Crystal; Space group; experiment; Functional; Remark; Result
Cu1 Nb1 O3; No. 12; smallest direct gap = 2.09 eV (powder, diffuse reflectance), band gap = 2.0 eV (monoclinic); HSE06; -; "computed minimum direct energy gap 2.43 eV; computed fundamental gap including spin–orbit effects 2.36 eV; density 4.83 g/cc; energy relative to the most stable decomposition products 12 meV/atom"
Ag1 Al1 Cd2 Se4; No. 31; -; HSE06; -; "computed minimum direct energy gap 1.90 eV; computed fundamental gap including spin–orbit effects 1.82 eV; density 5.21 g/cc; energy relative to the most stable decomposition products -2 meV/atom"
B2 In1 O6 Tm1; No. 148; -; HSE06; 4f levels left out; computed minimum direct energy gap 6.22 eV
K2 Mn1 Se2; No. 72; -; HSE06; -; "computed minimum direct energy gap 3.41 eV; computed fundamental gap including spin–orbit effects 3.23 eV"
orthorhombic MgSiN2; Pna21; MgSiN2 (Pna21): smallest direct gap = 6.35 eV (film, optical transmittance); HSE06; -; computed minimum direct energy gap 6.01 eV
wolframite-type MnMoO4; No. 13; MnMoO4 (monoclinic, C2/m): density = 4.05 g/cm³ (298 K); HSE06; -; "computed minimum direct energy gap 2.94 eV; computed fundamental gap including spin–orbit effects 2.81 eV; density 5.19 g/cc; energy relative to the most stable decomposition products 28 meV/atom"
Lu2 O5 Zr1; No. 63; -; HSE06; -; computed minimum direct energy gap 5.97 eV
Al1 Rb1 S3; No. 9; -; HSE06; -; computed minimum direct energy gap 3.65 eV
cubic BaCl2; Fm-3m; -; HSE06; -; "computed minimum direct energy gap 6.93 eV; computed fundamental gap including spin–orbit effects 6.91 eV"
Ca5Sn2As6; Pbam; -; HSE06; -; computed minimum direct energy gap 0.90 eV
Al2 C1 S1; No. 122; -; HSE06; -; computed minimum direct energy gap 2.51 eV
Ca3 Na5 O10 Sb2; No. 1; -; r2SCAN+U; -; "computed minimum direct energy gap 1.79 eV; computed fundamental gap including spin–orbit effects 1.44 eV"
Mg2 O4 Pt1; No. 74; -; HSE06; -; "computed minimum direct energy gap 2.91 eV; computed fundamental gap including spin–orbit effects 2.98 eV"
As1 La1 O4; No. 141; -; r2SCAN+rVV10; -; computed minimum direct energy gap 4.87 eV
Ag2 Ge1 Hg1 S2 Se2; No. 31; -; HSE06; -; "computed minimum direct energy gap 1.04 eV; density 5.88 g/cc"
Cu2 Se1 Si1 Te2; No. 36; -; HSE06; -; computed minimum direct energy gap 1.20 eV
Ga2 Se5; No. 12; -; HSE06; -; computed minimum direct energy gap 2.25 eV
double perovskite Ca3WO6; -; band gap = 3.6 eV (powder, diffuse reflectance); HSE06; -; "computed minimum direct energy gap 4.90 eV; computed fundamental gap including spin–orbit effects 4.64 eV"
Ag2 Be1 Se4 Sn1; No. 82; -; HSE06; -; computed minimum direct energy gap 1.41 eV
Ge2 N3 Na1; No. 36; -; HSE06; -; "computed minimum direct energy gap 4.17 eV; computed fundamental gap including spin–orbit effects 4.04 eV; density 4.79 g/cc; energy relative to the most stable decomposition products -143 meV/atom"
C2 Na1 Nd1 O6; No. 26; -; HSE06; 4f levels left out; "computed minimum direct energy gap 6.75 eV; computed fundamental gap including spin–orbit effects 6.67 eV"
Cl4 Rb2 Zn1; No. 62; -; HSE06; -; "computed minimum direct energy gap 5.94 eV; computed fundamental gap including spin–orbit effects 5.93 eV"
X2-Sc2SiO5; -; density = 3.49 g/cm³; r2SCAN0; -; "computed minimum direct energy gap 7.60 eV; density 3.55 g/cc; energy relative to the most stable decomposition products 16 meV/atom"
cubic Mg3N2; -; band gap = 2.8 eV (anti-bixbyite); HSE06; -; computed minimum direct energy gap 2.75 eV
KLaO2; R-3m; density = 4.72 g/cm³ (α-NaFeO2 type, X-ray density); r2SCANh; -; "computed minimum direct energy gap 5.03 eV; computed fundamental gap including spin–orbit effects 4.95 eV; density 4.70 g/cc; energy relative to the most stable decomposition products -113 meV/atom"
Mg3 Mn1 Te4; No. 115; -; r2SCANh; -; "computed minimum direct energy gap 3.43 eV; computed fundamental gap including spin–orbit effects 3.22 eV; density 3.99 g/cc; energy relative to the most stable decomposition products 2 meV/atom"
Cd1 O3 Ti1; No. 62; band gap = 2.8 eV (powder, diffuse reflectance), density = 6.5 g/cm³ (orthorhombic, 298 K); HSE06; -; "computed minimum direct energy gap 3.75 eV; computed fundamental gap including spin–orbit effects 3.75 eV; density 6.35 g/cc; energy relative to the most stable decomposition products 41 meV/atom"
Hg2BeTe3; Cc; -; r2SCANh; -; "computed minimum direct energy gap 1.20 eV; computed fundamental gap including spin–orbit effects 0.95 eV; density 7.27 g/cc; energy relative to the most stable decomposition products 22 meV/atom"
Ga1 Li1 S1 Te1; No. 24; -; HSE06; -; computed minimum direct energy gap 3.01 eV
Bi4 O4 Se3; No. 8; -; HSE06; -; computed minimum direct energy gap 1.56 eV
Ba3 Nb2 O9 Sr1; No. 176; -; HSE06; -; computed minimum direct energy gap 5.19 eV
Ce1 Cu1 Rb1 Se3; No. 63; -; HSE06; -; computed minimum direct energy gap 1.80 eV